First-principles data

tetragonal MnCoS [P42/mmc, #131]
functional: SevenNet-l3i5 (machine-learned potential)
volume: 11.9 A^3/atom

Pb2TiMnO6 [P4/mmm], -0.8% uniaxial strain along [110]
functional: CHGNet 0.3.0 (machine-learned potential)
volume: 12.2 A^3/atom

monoclinic PtCu5 [C2/m, #12], -0.5% axial strain in the [001] direction
functional: GGA-PBEsol
volume: 12.1 A^3/atom

MgCdHg8Se10 [P3m1]
functional: GGA-PBEsol
volume: 28.7 A^3/atom

cubic cesium hexaiodostannate [Fm-3m, #225]
functional: LDA
volume: 38.8 A^3/atom
expt.: volume 43.67 Å³/atom (293 K, diffraction)

tetragonal La2CH2 [I-4m2, #119], P = 8 GPa
functional: LAK
volume: 21.7 A^3/atom

calcite lutetium borate [R-3c, #167]
functional: GGA-PBE
volume: 11.6 A^3/atom
expt.: volume 11.31 Å³/atom (diffraction)

tetragonal BaCdSb2 [I4/mmm, #139]
functional: r²SCAN
volume: 32.5 A^3/atom

WS3 [P6/mmm], at 3 GPa
functional: GGA-PBEsol
volume: 26.3 A^3/atom

rock salt indium nitride [Fm-3m, #225], +1.6% isotropic strain within the (001) plane
functional: RPBE
volume: 13.8 A^3/atom
expt.: unstrained InN (P63mc): volume 15.39 Å³/atom (diffraction)

orthorhombic SrYCo4C4 [F222, #22]
functional: PET-OMat-S (machine-learned potential)
volume: 11.6 A^3/atom

cubic ordered Hf0.25Zr0.75Se2 [P-43m, #215], P = 1 GPa
functional: GGA-PBEsol
volume: 22.9 A^3/atom

trigonal Ga2BAs3 [P3m1, #156], P = 0.5 GPa
functional: SevenNet-0 (machine-learned potential)
volume: 19.8 A^3/atom

WC-type niobium nitride [P-6m2, #187]
functional: LDA
volume: 10.5 A^3/atom
expt.: volume 10.44 Å³/atom (diffraction)

cubic MgNiCr4O8 [F-43m, #216], +1.2% isotropic strain within the (111) plane
functional: GGA-PBEsol
volume: 10.3 A^3/atom

TiTaC2 [R-3m]
functional: GGA-PBE
volume: 10.7 A^3/atom

orthorhombic diiron phosphide [Pnma, #62]
functional: PET-OMat-S (machine-learned potential)
volume: 11.0 A^3/atom
expt.: Fe2P (P-62m): volume 11.46 Å³/atom (diffraction)

cubic lanthanum hexaboride [Pm-3m, #221]
functional: r²SCAN
volume: 10.2 A^3/atom
expt.: volume 10.26 Å³/atom (diffraction)

monoclinic Mo7CrN8 [Cm, #8], -0.5% isotropic strain within the (001) plane
functional: PET-OMat-S (machine-learned potential)
volume: 9.8 A^3/atom

famatinite-type Cu3AsSe4, P = 3 GPa
functional: LDA
volume: 19.7 A^3/atom

monoclinic Li2TaNbO6 [C2/m, #12], -1.2% axial strain in the [100] direction
functional: GGA-PBEsol
volume: 11.8 A^3/atom

tetragonal SrBaHfZrO6 [P4/mmm, #123]
functional: r²SCAN
volume: 14.4 A^3/atom

hexagonal V6As5P [P-62m, #189], P = 6 GPa
functional: SevenNet-0 (machine-learned potential)
volume: 14.4 A^3/atom

monoclinic aluminum tantalate [C2/m, #12], -0.75% isotropic strain within the (001) plane
functional: PET-MAD-S 1.6+D3(BJ) (machine-learned potential)
volume: 11.5 A^3/atom
expt.: unstrained AlTaO4 (C2/m): volume 11.73 Å³/atom (diffraction)

CaF2-type cobalt disilicide
functional: GGA-PBEsol
volume: 12.5 A^3/atom
expt.: volume 12.87 Å³/atom (diffraction)

CaAl2Si2-type BaCd2As2 [P-3m1, #164]
functional: r²SCAN
volume: 27.7 A^3/atom

monoclinic CdHg3Se2Te2 [Pm, #6]
functional: Stillinger-Weber (force field)
volume: 30.8 A^3/atom

tetragonal ordered Hf0.4Zr0.6N [I4/mmm, #139]
functional: LDA
volume: 11.4 A^3/atom

lonsdaleite-type tin
functional: r2SCAN+rVV10
volume: 34.8 A^3/atom
expt.: Sn (I41/amd): volume 27.05 Å³/atom (diffraction)

NiAs-type chromium monotelluride [P63/mmc, #194], spin-paired calculation
functional: GGA-PBEsol
volume: 18.0 A^3/atom
expt.: CrTe (P63/mmc): volume 21.31 Å³/atom (diffraction)

cubic K2BiNbO6 [Fm-3m, #225]
functional: MACE-MPA-0 (machine-learned potential)
volume: 14.4 A^3/atom

cubic indium monofluoride [Fm-3m, #225]
functional: r2SCAN+rVV10
volume: 20.1 A^3/atom